DFT results

Fe<sub>2</sub>MnN<sub>4</sub>Si (space group I-42m) by DFT-r2SCAN → atomic volume 11 Å³/atom
BaO<sub>3</sub>Sb (space group R-3) by r2SCANh → atomic volume 15 Å³/atom
CsO<sub>5</sub>V<sub>2</sub> (space group P2<sub>1</sub>/m) by DFT-r2SCAN → atomic volume 18 Å³/atom [measured: CsO5V2 (P21/c): volume = 16.89 Å³/atom (diffraction)]
CuF<sub>6</sub>Mn<sub>2</sub> (space group P-1) by r2SCAN+U → atomic volume 13 Å³/atom
BaK<sub>2</sub>O<sub>4</sub> (space group Ibam) by DFT-r2SCAN → atomic volume 18 Å³/atom
Ba(OH)Br·2H<sub>2</sub>O (space group P4/nmm) by r2SCAN+rVV10 → atomic volume 12 Å³/atom [measured: volume = 12.17 Å³/atom (diffraction)]
GeLi<sub>3</sub> (space group Fm-3m) by DFT-r2SCAN → atomic volume 15 Å³/atom
CoI<sub>2</sub>Se<sub>2</sub>Zr (space group P-3m1) by r2SCAN+rVV10 → atomic volume 28 Å³/atom
ClO<sub>4</sub>Rb (space group Pnna) by DFT-r2SCAN → atomic volume 18 Å³/atom [measured: ClO4Rb (Pnma): volume = 16.82 Å³/atom (diffraction)]
AlLiO<sub>2</sub> (space group I-42d) by r2SCANh → atomic volume 10 Å³/atom [measured: AlLiO2 (P41212): volume = 10.43 Å³/atom (345 K, diffraction)]
Cl<sub>6</sub>CsNb (space group C2/c) by HSEsol → atomic volume 29 Å³/atom
MgNiO<sub>6</sub>Tc<sub>2</sub> (space group R-3) by r2SCAN+U → atomic volume 11 Å³/atom